Computed values

DFT (PBE) run on ordered AlAs0.75Sb0.25 (Cm, No. 8), +1% (010) biaxial strain finished: mean electron mass = 0.10 m_e
DFT (PBE) run on orthorhombic NiGe (Pnma, No. 62), -3.6% (001) biaxial strain finished: volume = 13.6 Å³/atom; vs experimental value: unstrained NiGe (Pnma): volume = 13.40 Å³/atom (diffraction)
DFT (PBEsol) run on ordered Hf0.25Zr0.5Ti0.25O2 (C222, No. 21), uniaxial ε_[001] = +1.6%, ε_⊥ = 0 (remark: without LO-TO splitting) finished: top optical phonon = 787 cm-1
GW (G0W0 from PBE) run on 2H-WSe2, -2.25% (0001) biaxial strain finished: calculated band gap = 1.27 eV; vs experimental value: unstrained WSe2 (P63/mmc): band gap = 1.2 eV (indirect)
DFT (PBE) run on ordered Hf0.5Zr0.5O2 (P-4m2, No. 115) finished: volume = 11.3 Å³/atom
PBE+U run on PtCr7O12 (R-3, No. 148) finished: net moment = 1.00 μB/atom
revPBE run on YScGaN3 (P3m1), +2% uniaxial strain along [11-20] finished: hole mass (harmonic mean over directions) = 0.644 m_e
rSCAN run on Al2Pt (Fm-3m, No. 225), lattice parameters set to PtIn2 values finished: calculated band gap = 0.00 eV
MACE-MPA-0 (machine-learned potential) run on AgPSe2 (C2/m, No. 12) (remark: doubtful: it relaxed to a cell whose proportions differ from the given one's by over 8%) finished: shear modulus (Hill average) = 7.85 GPa, Young's modulus (Hill average) = 21.32 GPa, Poisson's ratio (Hill average) = 0.358, longitudinal speed of sound in a polycrystal = 2.635 km/s, transverse speed of sound in a polycrystal = 1.240 km/s, elastic Debye temperature = 143.8 K
DFT (PBEsol) run on Hg5Cd2S7 (R3m, No. 160) finished: volume = 25.3 Å³/atom
DFT (PBE) run on Ta2NbCrN4 (P3m1) finished: net moment = 0.15 μB/atom
DFT (PBE) run on YSc2Ga2N5 (R-3m) finished: volume = 11.4 Å³/atom